## TaMoN (P4/nmm), (100) surface, 7.7 Å film
PBEsol results
theoretical energy gap: 0.00 eV

## HfVS4 (P2/m), sheet, 4 layers
LDA results
theoretical energy gap: 0.00 eV

## (1 1 0) Li2ClF surface (P4/mmm, no. 123), 21.2 Å thick film
r²SCAN results
remark: doubtful: the cells may differ in a second way, such as a distortion that only some of them made, so their differences needn't come from the stated change
theoretical energy gap: 7.11 eV

## AuCd (R-3m, no. 166)
LDA results
theoretical energy gap: 0.00 eV

## BN (P-6m2, no. 187), nanosheet, 1 layer thick
rev-vdW-DF2 results
theoretical energy gap: 4.38 eV
experimental value: BN (P-6m2): optical gap = 5.83 eV (film, 1 layer, UV-vis absorption)

## ZrSnS4 (P2/m)
revTPSS results
theoretical energy gap: 0.00 eV

## WMoS4 (C2/m, no. 12)
PBE results
theoretical energy gap: 0.83 eV
experimental value: WMoS4 (alloy, P63/mmc): band gap = 1.4 eV (photoluminescence at ambient conditions)

## KNa2AuO2 (Pnnm, no. 58)
HSE06@PBE results
theoretical energy gap: 3.52 eV

## CuTlSe2 (I-42d, no. 122)
PBE results
theoretical energy gap: 0.00 eV

## (11-20) Ag2BrI surface (R3m, no. 160), 6.7 Å thick film
HSE06@PBE results
theoretical energy gap: 2.99 eV

## (1 1 0) InAs surface, 13.1 Å thick film
HSE06+D3(BJ) results
theoretical energy gap: 1.08 eV
experimental value: bulk InAs (F-43m): band gap = 0.35 eV (bulk)

## 2H-SnS2, nanosheet, 3-layer
HSE03 results
theoretical energy gap: 2.11 eV
experimental value: SnS2 (P-3m1): band gap = 2.27 eV (monolayer)

## SnGeSTe (Cm), (010) surface, 8.4 Å film
HSE06@PBE results
theoretical energy gap: 1.32 eV

## InGaAlP3 (P3m1), (11-20) surface, 5.9 Å film
WC results
theoretical energy gap: 0.53 eV

## ScIn2Al3N6 (Cm, no. 8)
r2SCAN0 results
theoretical energy gap: 3.72 eV

## Pb2SnS2Se (Cm), (010) surface, 4.3 Å film
PBE results
theoretical energy gap: 1.44 eV

## delta-GaSe (P63mc, no. 186), nanosheet, 3-layer
HSE06@PBE results
theoretical energy gap: 1.94 eV
experimental value: GaSe (P63mc): band gap = 3.5 eV (film, 1 layer, 77 K, scanning tunnelling spectroscopy)

## ZnSeO4 (P2/c, no. 13)
HSE06@PBE results
theoretical energy gap: 1.99 eV

## (1 0 0) GaAl4As5 surface (Imm2, no. 44), 8.0 Å thick film
HSE06@PBE results
theoretical energy gap: 1.78 eV

## SnGeBi4Se8 (Cm), sheet, 1 layer
HSE06 results
theoretical energy gap: 0.24 eV

## (0 1 0) BaAu2PbO4 surface (C2/m, no. 12), 9.5 Å thick film
PW91 results
theoretical energy gap: 0.00 eV

## C15 HfNi2
PBEsol results
theoretical energy gap: 0.00 eV

## CuCrS2 (R3m), (11-20) surface, 3.5 Å film
r²SCAN results
theoretical energy gap: 0.00 eV
experimental value: CuCrS2 (R3m): band gap = 0.83 eV (nanostructure, UV-vis-NIR absorption)

## quartz (SiO2) (P3221, no. 154), (0001) surface plane, 7.3 Å thick film
HSE06@PBE results
theoretical energy gap: 5.63 eV
experimental value: bulk SiO2 (quartz, P3121): band gap = 9.0 eV (approximate)

## Pt2GeSi (Pmc21), (010) surface, 11.9 Å film
LDA results
theoretical energy gap: 0.00 eV

## Ni2SbPS6 (P31m)
HSE06 results
theoretical energy gap: 0.00 eV

## In2AlGaO6 (R3, no. 146)
HSE06@PBE results
theoretical energy gap: 3.68 eV

## In2BiGaO6 (R3)
GW (G0W0 from PBEsol) results
theoretical energy gap: 2.52 eV

## TiO2 (Pnma), (001) surface, 18.1 Å film
PBEsol results
theoretical energy gap: 2.65 eV
experimental value: bulk TiO2 (phase not stated): band gap = 3.0 eV (bulk)

## WSnSe4 (Imma)
optB88-vdW results
theoretical energy gap: 0.00 eV

## monoclinic ZrO2 (P21/c), (010) surface, 5.2 Å film
HSE06@PBE results
theoretical energy gap: 3.70 eV
experimental value: bulk ZrO2 (P21/c): band gap = 5.3 eV

## Fe2Co, (010)-oriented film, t_film ≈ 8 Å, surface ∥ parent {110}_cubic
PBEsol results
theoretical energy gap: 0.00 eV